Within MACE-MPA-0 (machine-learned potential), SrNiAuAg (R3m) (remark: without LO-TO splitting) is found to have a highest zone-center phonon of 178 cm⁻¹. Within HSE06, Rb4TeSe (P4/mmm) (remark: without LO-TO splitting) is found to have a highest zone-center phonon of 95 cm⁻¹. AlB2-type CaSi2 (P6/mmm) (at 5 GPa) was studied in MACE-MPA-0 (machine-learned potential) (remark: without LO-TO splitting), where its highest zone-center phonon equals 420 cm⁻¹. In experiments on CaSi2 (layered Zintl phase, R-3m) at ambient pressure, the highest zone-centre phonon is 415 cm⁻¹ (powder, Raman spectroscopy). Within PBEsol, MoRu4Co (R3) (+1.6% biaxial strain in the (0001) plane, other dimensions held) (remark: without LO-TO splitting) is found to have a highest zone-center phonon of 239 cm⁻¹. AlSiO3 (P-31m) was studied in PBEsol (remark: without LO-TO splitting), where its highest zone-center phonon equals 906 cm⁻¹. Within PBEsol, Cu2HgSnSe2Te2 (Fmm2) (remark: without LO-TO splitting) is found to have a highest zone-center phonon of 204 cm⁻¹. CdSnSSe (R-3m) was studied in PBEsol (remark: without LO-TO splitting), where its highest zone-center phonon equals 228 cm⁻¹. rutile-type zirconia was studied in r2SCAN (remark: without LO-TO splitting), where its highest zone-center phonon equals 779 cm⁻¹. As measured, ZrO2 (monoclinic, P21/c) has a highest zone-centre phonon of 757 cm⁻¹ (highest Raman-active mode, Raman spectroscopy). BaCu2As2 (P4/nmm) ([001]–[100] shear strain: +1.2%) was studied in PBEsol (remark: without LO-TO splitting), where its highest zone-center phonon equals 198 cm⁻¹. Within r2SCAN, Mg2ZrTiO6 (C2/m) (remark: without LO-TO splitting) is found to have a highest zone-center phonon of 797 cm⁻¹. TiNi2Si2 (I4/mmm) was studied in N12 (remark: without LO-TO splitting), where its highest zone-center phonon equals 564 cm⁻¹. BaAuO2 (C2/m) was studied in PBEsol (remark: without LO-TO splitting), where its highest zone-center phonon equals 589 cm⁻¹.